4H-germanium (0001) (d$_{slab}$ = 20.0 Å, hydrogen termination) was studied in PBE, where its WF equals 4.31 eV. Within r2SCAN, Ti$_3$HfN$_4$ (010) (C2/m) (6.1 Å slab) is found to have a WF of 3.19 eV. As measured, PtSn4 (orthorhombic PtSn4, Ccce) has a work function of 4.7 eV (film, (010) face, photoemission secondary electron cut-off). Within r2SCAN, the (110) surface of PtSn4 (Ccce) (5.6 Å film) is found to have a WF of 4.48 eV. CuNi (110) (Pm-3m) (8.0 Å slab) was studied in PBE, where its WF equals 4.88 eV. A 2D sheet of SnHfS$_2$Se$_2$ (Cm) (1-layer-thick film) was studied in PBEsol (remark: doubtful), where its WF equals 6.05 eV. Mo$_3$WC$_4$ (100) (Imm2) (7.2 Å slab) was studied in PBEsol, where its WF equals 4.43 eV. Within PBE, Cu$_2$Rh (001) (I4/mmm) (21.8 Å slab) is found to have a WF of 4.52 eV. NiRuSi$_2$ (110) (P4/mmm) (6.2 Å slab) was studied in AM05, where its WF equals 4.64 eV. Within PBEsol, a film, in (10-10) orientation, of platinum ditelluride (approximately 10 Å thick) is found to have a WF of 4.90 eV. Experiment gives NiSi (Pnma) a work function of 4.84 eV. Within PBE, MnP-type nickel monosilicide (001) (Pnma) (5.6 Å slab) is found to have a WF of 4.30 eV. A two-dimensional crystal of WNbTe4 (Pmn21) (4 layers) was studied in LDA, where its WF equals 5.04 eV. Within AM05, InNi$_2$Sb (100) (Pmn2$_1$) (3.8 Å slab) is found to have a WF of 4.11 eV. FeNi (10-10) (R-3m) (5.7 Å slab) was studied in PBE, where its WF equals 4.58 eV. A 2D sheet of CrCuTe$_2$ (P-4m2) (number of layers: 3) was studied in LDA, where its WF equals 4.67 eV. A 2D sheet of CuSnO$_2$ (P4mm) (1-layer-thick film) was studied in PBE+U (remark: doubtful), where its WF equals 5.09 eV. Within PBEsol, CoMnSb$_4$ (110) (P2/m) (5.7 Å slab) is found to have a WF of 4.36 eV. Ni$_2$GeSi (001) (P2$_1$/m) (17.0 Å slab) was studied in LDA, where its WF equals 4.57 eV. Within MS2, C40 tantalum digermanide (0001) (11.2 Å slab) is found to have a WF of 4.38 eV. Within PBEsol, Pd$_2$SrGe$_2$ (100) (I4/mmm) (4.4 Å slab) is found to have a WF of 3.74 eV. As measured, SiC (phase not stated) has a work function of 3.5 eV (thermionic emission). Within PBE+D3, the (10-10) surface of SiC (P63/mmc) (12.4 Å film) is found to have a WF of 5.90 eV. The (100) surface of HfCoNiSi2 (I-4m2) (5.5 Å film) was studied in PBEsol (remark: doubtful: the cell's symmetry or starting geometry may have kept it from a lower structure), where its WF equals 4.65 eV. A substitutional Ge impurity at the In site (site 2 of 2) in a sheet of Ga$_2$InSe$_3$ (dopant: Ge, 25%) was studied in LDA (remark: doubtful), where its WF equals 4.35 eV. Within LDA, beta-ruthenium tetraphosphide (001) (4.6 Å slab) (remark: doubtful) is found to have a WF of 5.13 eV. Within r2SCAN, PtTiSi$_2$ (010) (Pmc2$_1$) (9.4 Å slab) is found to have a WF of 4.85 eV.